Calculated properties

Compound  Symmetry  System  Method  Result  expt.
Ge3Sn3N8  #6  -  GGA-PBE  lattice constant a 8.493 Å; cell length b 3.285 Å; cell parameter along the c axis 8.540 Å; theoretical density 5.477 g/cc; ⟨d_NN⟩ 1.914 Å; lattice angle β of the conventional cell 119.2 degrees  -
Ge3HfO8  #71  -  GGA-PBEsol  lattice constant a 5.964 Å; cell length b 6.345 Å; cell parameter along the c axis 6.487 Å; theoretical density 7.095 g/cc; ⟨d_NN⟩ 1.911 Å; smallest first-neighbour distance of oxygen 1.881 Å  -
W4MoN5  #187  -1.6% biaxial strain in the (0001) plane  GGA-PBEsol  lattice constant a 2.801 Å; cell parameter along the c axis 14.53 Å; theoretical density 15.16 g/cc; ⟨d_NN⟩ 2.163 Å; smallest first-neighbour distance of tungsten 2.138 Å; d_max from W to its first coordination shell 2.180 Å  -
PrCo8As5  #59  -  GGA-PBE  lattice constant a 3.701 Å; cell length b 10.90 Å; cell parameter along the c axis 9.676 Å  -
CrMoN2  #156  -  GGA-PBE  lattice constant a 5.616 Å; cell parameter along the c axis 5.401 Å; theoretical density 7.922 g/cc; ⟨d_NN⟩ 2.050 Å; smallest first-neighbour distance of molybdenum 2.053 Å; d_max from Mo to its first coordination shell 2.186 Å  -
Ru3NiCuAl3  #38  +0.5% biaxial strain in the (001) plane  GGA-PBE  lattice constant a 3.030 Å; cell length b 8.403 Å; cell parameter along the c axis 8.279 Å; theoretical density 7.977 g/cc; ⟨d_NN⟩ 2.554 Å; smallest first-neighbour distance of ruthenium 2.565 Å  -
KEuHfWO6  F-43m  -  GGA-PBEsol  lattice constant a 8.022 Å; theoretical density 8.355 g/cc; ⟨d_NN⟩ 2.137 Å  -
gamma-TiCu  P4/nmm  -  GGA-PBEsol  lattice constant a 3.077 Å; cell parameter along the c axis 5.840 Å; theoretical density 6.690 g/cc; ⟨d_NN⟩ 2.566 Å  a = 3.108, c = 5.887 Å (diffraction); TiCu (amorphous): density = 6.25 g/cm³
In4GaAsSb4  #166  at 0.5 GPa  r²SCAN  lattice constant a 4.159 Å; cell parameter along the c axis 52.14 Å; theoretical density 6.959 g/cc; ⟨d_NN⟩ 2.913 Å; smallest first-neighbour distance of gallium 2.871 Å; d_max from Ga to its first coordination shell 2.871 Å  -
In2AlAs2Sb  #156  -  GGA-PBEsol  lattice constant a 4.309 Å; cell parameter along the c axis 10.59 Å; theoretical density 5.149 g/cc; ⟨d_NN⟩ 2.584 Å; smallest first-neighbour distance of antimony 2.738 Å; d_max from Sb to its first coordination shell 2.805 Å  -
CuPt-ordered In2AsSb  -  -  GGA-PBEsol  lattice constant a 4.460 Å; cell parameter along the c axis 21.88 Å; theoretical density 5.633 g/cc; ⟨d_NN⟩ 2.686 Å; smallest first-neighbour distance of antimony 2.775 Å; d_max from Sb to its first coordination shell 2.823 Å  -
WMoTe4  P-3m1  -1% uniaxial strain along [0001]  rev-vdW-DF2  lattice constant a 3.538 Å; cell parameter along the c axis 27.89 Å; theoretical density 8.679 g/cc; ⟨d_NN⟩ 2.733 Å; smallest first-neighbour distance of tellurium 2.730 Å; d_max from Te to its first coordination shell 2.736 Å  -